DFT-r2SCAN run on TlGaSe2 (thallium gallium selenide) [No. 140] finished: magnetic moment = 0.0 μB/atom
DFT-r2SCAN run on KLa2NbO6 [C2/m] finished: magnetic moment = 0.0 μB/atom
the study of adsorption in HSE06 (starting from r²SCAN+rVV10's structures) run on Ag2GeS3 [Cmc21], (310) surface, slab: large finished: H adsorption energy (HSE06) = 0.63 eV
DFT-r2SCAN run on Sm3Ni6Ga2 [No. 229] finished: B0 = 103 GPa
the study of doping limits (r²SCAN, against HSE06's band edges) run on CuGa3As2Te2 [No. 115] finished: n-type dopability limit below the conduction-band minimum (CBM) = 0.25 eV, p-type Fermi-level pinning energy above the valence-band maximum = -0.38 eV, lower of the two doping limits, each measured into the gap from its band edge = -0.38 eV
r²SCAN, against HSE06's band edges run on ordered Ga0.75Al0.25N [No. 6], Mg-for-Al substitution finished: acceptor transition level relative to the valence band maximum = 0.51 eV, ionisation energy of the defect's deepest level with respect to the closer band edge = 0.51 eV
r²SCAN+rVV10 run on Ti4N [Cmmm], (130) surface finished: E_vac − EF = 3.9 eV
DFT-r2SCAN run on ZrAgBe [Cmcm], (010) surface finished: E_vac − EF = 4.3 eV
PBEsol with ACBN0's U's run on ZnInGaO4 (IGZO) [No. 160] finished: site-averaged ACBN0 Hubbard correction U for the p manifold of the anion with the highest electronegativity = 5.9 eV
DFT-r2SCAN run on Ta3AlC2 MAX phase finished: B0 = 238 GPa
the study of a defect (r²SCAN, against HSE06's band edges) run on MgAl2GeN4 [No. 121], S interstitial finished: ΔEf of the defect at midgap under optimal growth conditions for its formation = 8.11 eV, interstitial formation energy at mid-gap (elemental reference) = 5.63 eV
r²SCAN, against HSE06's band edges run on HfGeO4 [I41/a], Ga on Ge's site finished: acceptor transition level relative to the valence band maximum = 1.10 eV, classical capture barrier = 3.45 eV, photon energy at the acceptor emission maximum = 3.97 eV
DFT-r2SCAN run on LuBi2O4Cl [No. 123], (001) surface plane finished: valence band maximum below the vacuum level = 6.8 eV
DD-RSH-CAM with spin-orbit coupling run on ordered AgGaSe0.5S1.5 [No. 5] finished: calculated DD-RSH-CAM minimum direct gap minus fundamental gap = 0.00 eV
r²SCAN+rVV10 run on Ba2Hg [No. 139] finished: shear modulus μ = 9 GPa, elastic modulus = 24 GPa
DFT-r2SCAN run on ScCo2GeC [Cmcm], (110) surface, no spin finished: surface energy per unit area = 2.1 J/m^2
DFT-r2SCAN run on Nb4Fe4Si7 [No. 139] finished: volume per atom = 13 Å^3/atom
DFT-r2SCAN run on Zr5SiSb3 [P63/mcm], (21-30) surface finished: E_vac − EF = 3.9 eV
DFT-r2SCAN run on KAg6Se4 [No. 139], neutral vacancy on the Ag sublattice, Ag-rich finished: defect formation enthalpy ΔHf = 0.5 eV
a learned potential (on structures that it relaxed and DFT didn't) run on Gd6WO12 [No. 148], ion: O, by: vacancy, directions: 1 finished: Em(V_O) along the lowest-barrier path (MLIP) = 0.98 eV
DFT-r2SCAN run on orthorhombic perovskite magnesium metatitanate finished: B0 = 201 GPa; vs measured: MgTiO3 (R-3): bulk modulus = 161 GPa (single crystal, high-pressure single-crystal X-ray diffraction)
DFT-r2SCAN run on Sr5Al6 [P-6m2] finished: formation enthalpy = -0.3 eV per atom
DFT (LDA) run on DyCr4Al8 [No. 139] finished: shear modulus μ = 88 GPa, elastic modulus = 218 GPa
r²SCANh run on AgCuHgSnTe4 [No. 82] finished: volume per atom = 32 Å^3/atom